crystal & symmetry & case & functional & remark & result & expt. \\
\hline
Hf3VN4 & Pmm2 & - & r2SCAN & - & resistivity ρ at 300 K 71.1 μΩ-cm & - \\
Al$_{3}$Ga$_{5}$Sb$_{4}$As$_{4}$ & Amm2, no. 38 & -3% uniaxial strain along [100] & PET-OMat-S (machine-learned potential) & without LO-TO splitting & highest Γ-point phonon frequency 340 cm-1 & - \\
PbLa$_{2}$SrO$_{6}$ & R-3, no. 148 & on the lattice of SrLa2SnO6 & PBEsol & - & total (electronic + ionic) dielectric constant 21.9 & - \\
V$_{5}$NbHf$_{2}$S$_{12}$ & P1, no. 1 & +3.6% biaxial strain in the (001) plane, other dimensions held & r2SCAN & without LO-TO splitting & highest Γ-point phonon frequency 409 cm-1 & - \\
Ag2ZnGeS4 & I-42m & - & PBEsol & - & lowest zone-centre optic mode frequency (negative when imaginary) 48.83 cm-1 & - \\
Y5InN6 & P2/m & +1.6% biaxial strain in the (010) plane & GW (G0W0@r2SCAN) & - & theoretical minimum direct band gap 1.271 eV & - \\
Cu$_{2}$NiAl & Pmm2, no. 25 & on the lattice of IrNiCu2 & optPBE-vdW & - & density of states N(E) averaged over approximately E$_{F}$ ± 0.2 eV 0.441 states/eV per atom; average v$_{F}$ 5.680 10⁵ m/s & - \\
Ti4IrAu & P4/mmm & on the lattice of Ti4IrCu & r2SCAN & without LO-TO splitting & highest Γ-point phonon frequency 360 cm-1 & - \\
YVO4 & I41/amd & -3% biaxial strain in the (001) plane & PBEsol & - & total (electronic + ionic) dielectric constant 11.8 & unstrained YVO4 (I41/amd): static permittivity = 11.03 (polycrystal, microwave TE01δ resonator) \\
Ni$_{3}$Si & Pm-3m, no. 221 & -1% uniaxial strain along [110] & HSE06 & - & V/N 10.3 Å³ per atom & - \\
MgZr3Pt2CuAl2 & Amm2 & - & r2SCAN & - & crystallographic density D$_{x}$ 8.368 g/cc; mean nearest-neighbour distance 2.657 Å; lattice parameter along the a axis 3.560 Å; unit-cell parameter b 12.46 Å; length of lattice vector c 7.206 Å; ⟨d$_{NN}$⟩ (Cu site, 9-fold coordination) 2.654 Å & - \\
CuNa$_{2}$PS$_{4}$ & I-4, no. 82 & - & r2SCAN & doubtful & hole effective mass m$_{h}$* harmonically averaged over directions 1.816 m_e & - \\
I-WCu$_{2}$S$_{4}$ & - & - & LDA & - & lowest zone-centre optic mode frequency (negative when imaginary) 96.59 cm-1 & - \\
AlBr2I & P-1 & at 2 GPa & HSE06+D3(BJ) & - & lowest zone-centre optic mode frequency (negative when imaginary) 44.99 cm-1 & - \\
Heusler MnCo$_{2}$Sb & - & - & r2SCAN+rVV10 & - & net spin moment 1.50 Bohr magnetons per atom & - \\
Sr$_{3}$As$_{2}$ & P-3m1, no. 164 & - & HSE06 & doubtful: it relaxed to a cell whose proportions differ from the given one's by over 8% & theoretical energy band gap 1.70 eV & - \\
Zn2GaBiO6 & R3 & - & rSCAN & - & effective mass of electrons 0.20 m_e & - \\
SnGa$_{2}$GeSe$_{2}$ & R3m, no. 160 & - & rVV10 & - & lattice parameter along the a axis 4.100 Å; length of lattice vector c 34.18 Å; crystallographic density D$_{x}$ 4.892 g/cc; mean nearest-neighbour distance 2.552 Å & - \\
VSe$_{4}$ & P4/mcc, no. 124 & - & r2SCAN & - & ΔE$_{f}$ -0.41 eV per atom & - \\
PtSrSb & P6$_{3}$/mmc, no. 194 & - & PBEsol & - & average distance an electron travels between collisions at room temperature 2.893 nm & - \\
Rb2H2S & I4/mmm & - & RPA@r2SCAN & - & ΔE$_{f}$ -0.77 eV per atom & - \\
Ba$_{2}$Zn$_{2}$SiAl & P-6m2, no. 187 & on the lattice of Ba2Zn2SiSn & r2SCAN & - & theoretical energy band gap 0.00 eV & - \\
Fe$_{3}$Ge & Fm-3m, no. 225 & -1.2% uniaxial strain along [111] & BEEF-vdW & - & net spin moment 1.47 Bohr magnetons per atom & unstrained Fe3Ge (Fm-3m): saturation moment per atom = 1.323 μB (saturation magnetisation) \\
In$_{3}$BSbAs$_{3}$ & Amm2, no. 38 & - & HSE06 & - & theoretical minimum direct band gap 0.361 eV; hole effective mass m$_{h}$* harmonically averaged over directions 0.068 m_e & - \\
Ga3Al3As2Sb4 & P3m1 & - & PBEsol & - & lowest zone-centre optic mode frequency (negative when imaginary) 30.47 cm-1 & - \\
Pd$_{2}$SrSiAs & I4mm, no. 107 & - & r2SCAN & - & ρλ figure of merit for c-axis transport 10.46 10⁻¹⁶ Ω m² & - \\
B$_{4}$P$_{3}$Sb & Amm2, no. 38 & +0.75% uniaxial strain along [001] & HSEsol & - & theoretical energy band gap 0.95 eV & - \\
Ca2SrO3 & P-3m1 & - & HSE06+BSE & - & n(589 nm) with excitonic effects 1.983 & - \\
Au$_{2}$AgCsSe$_{2}$ & C2/m, no. 12 & - & r2SCAN+D3(BJ)-ATM & - & ΔE$_{f}$ -0.52 eV per atom & - \\
WNb$_{2}$TiN$_{4}$ & Pmm2, no. 25 & - & HISS & - & density of states N(E) averaged over approximately E$_{F}$ ± 0.2 eV 0.089 states/eV per atom & - \\
CoMnZrGe & F-43m, no. 216 & -3% biaxial strain in the (001) plane & HSE06 & - & lowest zone-centre optic mode frequency (negative when imaginary) 194.7 cm-1 & - \\
ScCsTe$_{2}$ & R-3m, no. 166 & - & LAK & doubtful: it includes the strain energy of another functional's geometry & ΔE$_{f}$ -1.35 eV per atom & - \\